formula	space group	functional	remark	result	experiment
ThOTe	P4/nmm	BEEF-vdW	it relaxed far from the starting structure	calculated VBM–CBM gap 0.8 eV	optical gap = 1.45 eV (at an unstated temperature, by optical absorption, on a single crystal)
CuLa3GeSe7	P63	vdW-DF3-opt2	-	lattice parameter a 10.693 Å; c-axis length 6.134 Å	a = 10.62 Å (hexagonal)
Nb2Bi2SrO9	Cmc21	HSEsol	-	mean atomic volume 13 Å³/atom	volume = 13.53 Å³/atom (diffraction)
rutile TiO2	P42/mnm	HSE06+D3	-	orientation-averaged shear modulus G 127 GPa; effective isotropic Young modulus Y 327 GPa; Poisson's ratio (polycrystalline average) 0.287; c11 314 GPa; c12 220 GPa; c13 180 GPa	shear modulus = 108.1 GPa (rutile, isotropic polycrystalline average), Young's modulus = 290 GPa (rutile), Poisson's ratio = 0.29 (rutile), C11 = 273 GPa (rutile, single crystal, 293 K), C12 = 178 GPa (rutile, single crystal, 298 K, adiabatic), C13 = 149 GPa (rutile, single crystal, 293 K)
Cs2CO3	P21/c	r2SCAN meta-GGA	-	formation enthalpy -1.9 eV per atom	formation enthalpy = -1119 kJ/mol (298 K)
NaBa2Cu3S5	C2/m	optB88-vdW	-	formation enthalpy -1.1 eV per atom	-
Rb2Zn3Se4O12	P21/c	r2SCAN meta-GGA	-	energy of cohesion 3.70 eV per atom	-
Y2C electride	-	PBE0	-	calculated VBM–CBM gap 0.5 eV	band gap = 0 eV (metallic, no gap)